Simulation summary

YAl3N4 (space group Cm, no. 8); evGW0 from r2SCAN; least direct gap by evGW0: 4.84 eV
Ag24S8BrF7 (space group R3, no. 146); evGW0 from r2SCAN; least direct gap by evGW0: 1.96 eV
Cd2Si2AsP3 (space group C2); evGW0 from r2SCAN; least direct gap by evGW0: 2.09 eV
B4 MgS; evGW0 from r2SCAN; least direct gap by evGW0: 5.82 eV
BaTiN2 (space group P4/nmm); evGW0 from r2SCAN; least direct gap by evGW0: 2.13 eV
2H-SiC (space group P63mc, no. 186); evGW0 from r2SCAN; least direct gap by evGW0: 5.50 eV [observed: SiC (3C, F-43m): smallest direct gap = 6.0 eV (298 K)]
ZnAlAsSe (space group R3m, no. 160); evGW0 from r2SCAN; least direct gap by evGW0: 2.82 eV
InAlO2 (space group Pna21); evGW0 from r2SCAN; least direct gap by evGW0: 2.79 eV
WN2 (space group P6422, no. 181); evGW0 from r2SCAN; least direct gap by evGW0: 1.83 eV
mullite-type Bi2Al4O9; evGW0 from r2SCAN; least direct gap by evGW0: 5.09 eV
MgMoN2 (space group P63/mmc, no. 194); evGW0 from r2SCAN; least direct gap by evGW0: 2.31 eV
ordered Ga0.25Al0.75N (space group Pm, no. 6); evGW0 from r2SCAN; least direct gap by evGW0: 5.72 eV [observed: Ga0.25Al0.75N (alloy, wurtzite, P63mc): band gap = 5.25 eV (film, 300 K, deep-UV photoluminescence)]
Sr3Ga2N4 (space group Pnna, no. 52); evGW0 from r2SCAN; least direct gap by evGW0: 3.14 eV
ordered Hg0.2Cd0.8Te (space group R3m, no. 160); evGW0 from r2SCAN; least direct gap by evGW0: 1.16 eV [observed: Hg0.2Cd0.8Te (alloy, F-43m): band gap = 1.05 eV (300 K, optical transmission)]
Ag2MgGeTe4 (space group I-4, no. 82); evGW0 from r2SCAN; least direct gap by evGW0: 1.30 eV
HgBeSe2 (space group I-42d, no. 122); evGW0 from r2SCAN; least direct gap by evGW0: 2.23 eV